First-principles data

## CsSbTeO6 (Imma)
r2SCAN+rVV10 results
volume: 14.8 Å³ per atom

## orthorhombic La2Rh3Si5 (Ibam)
r2SCAN results
volume: 17.5 Å³ per atom

## monoclinic CrO (C2/m), start: HSE06
DFT (HSE06) results
band gap of the HSE06 run from which G0W0 starts: 3.28 eV

## tetragonal Mn2ZrSi4O12 (P4/nbm)
r2SCAN+U+rVV10 results
volume: 11.0 Å³ per atom

## orthorhombic ErFeO3 (Pnma)
r2SCAN+U (U by linear response) results
remark: 4f levels left out
band gap by r2SCAN+U, with its own U and no V: 3.75 eV
observed: ErFeO3 (Pnma): band gap 2.1 eV (nanostructure)

## orthorhombic LiFeO2 (Pnnm)
r2SCAN+U results
calculated least direct gap: 1.77 eV

## orthorhombic TiV2B2C (Cmmm)
PBE results
energy of formation: -0.82 eV per atom

## monoclinic MgC2O4 (P21/c)
r2SCAN results
energy of formation: -1.78 eV per atom
observed: MgC2O4 (phase not stated): formation enthalpy -1269 kJ/mol (298 K)

## tetragonal CdGa2SiSb4 (I-42m)
HSE06 results
calculated band gap: 0.71 eV

## anti-ReO3 Cu3N
r2SCAN results
density: 6.26 g/cm³
energy above competing phases: 242 meV/atom
cohesive energy: 3.88 eV/atom
observed: density 5.84 g/cm³ (D0_9)

## orthorhombic LiPN2 (Pna21)
r2SCAN results
density: 2.94 g/cm³
cohesive energy: 4.60 eV/atom

## rhombohedral Li4SrP2 (R-3m)
LAK results
volume: 17.8 Å³ per atom